First-principles data

formula	space group	functional	result	expt.
BaAl2Se2S2	C2	HSE	computed band gap 4.5 eV	-
CsAg3Se2	C2/m	r2SCAN+rVV10	volume 26 Å³/atom	volume 26.02 Å³/atom (diffraction)
TcAs	Pnma	r2SCAN+rVV10	volume 15 Å³/atom	-
CsYbI3	Pnma	r²SCAN	volume 46 Å³/atom	-